Simulation summary

PBEsol run on TiPt in #129 finished: average volume per atom = 15.7 Å³/atom [measured: TiPt (Pm-3m): volume 16.26 Å³/atom (diffraction)]
PBEsol+SOC run on CrCu3 in I4/mmm, on the lattice of CrAl3 finished: D(E) averaged from about 0.4 eV below to about 0.4 eV above E_F = 0.444 states/eV per atom, maximum atom-resolved spin moment = 3.551 μB, magnitude of the largest atomic orbital magnetic moment = 0.018 μB
PET-OMat-S (machine-learned potential) run on La3Ru2Ge3 in #12, in the La3Ru2Sn3 lattice finished: K_0 = 37 GPa
PBEsol+DMFT run on Au2MnGeSe4 in #121 finished: maximum dynamically screened moment of a d shell in the paramagnetic state = 4.797 μB, highest instantaneous on-site magnetic moment of the d electrons = 4.819 μB
LDA run on SrMnO3 in #167, AFM, alternating (0001) planes (remark: doubtful: it includes the strain energy of another functional's geometry) finished: total energy relative to the ferromagnetically initialized calculation = -207.4 meV per Mn atom
PET-OMat-S (machine-learned potential) run on Ga2In2As3Sb in #156 finished: second-order elastic constant C44 = 22.98 GPa, polycrystalline Poisson's ratio ν (Hill average) = 0.266, hardness (Vickers, empirical estimate) = 4.067 GPa, polycrystalline longitudinal sound velocity = 4.013 km s⁻¹, transverse sound velocity v_t of the polycrystalline aggregate = 2.267 km s⁻¹, Debye temperature Θ_D from the average sound velocity = 246.2 K
evGW@r²SCAN run on monoclinic Ag2CO3, -1% uniaxial deformation along [001] finished: calculated bandgap = 2.81 eV [measured: unstrained Ag2CO3 (monoclinic, P21/m): band gap 2.5 eV]
r2SCAN run on NbW5Mo in #42, -2% (010) biaxial strain finished: D(E) averaged from about 0.2 eV below to about 0.2 eV above E_F = 0.397 states/eV per atom, avg. in-plane stress (+ = tension) = -11.29 GPa
HSE06 run on ZnAlGaSe2Te2 in #5 finished: calculated bandgap = 2.18 eV
WC run on AuSn in #123 finished: D(E) averaged from about 0.2 eV below to about 0.2 eV above E_F = 0.433 states/eV per atom, Fermi velocity averaged over the Fermi surface = 11.84 10⁵ m/s
PBEsol run on Ba3ZnAlSn2 in #44 finished: Debye temperature Θ_D from the average sound velocity = 184.5 K
r2SCAN run on Cs2SiF6 in #225 finished: lowest zone-centre optic mode frequency (negative when imaginary) = 65.85 cm^-1, mean electronic dielectric constant ε_∞ = 1.967, n_∞ (orientational average) = 1.403, birefringence (n_e − n_o) = 0.000 [measured: refractive index 1.38 (at 589.3 nm)]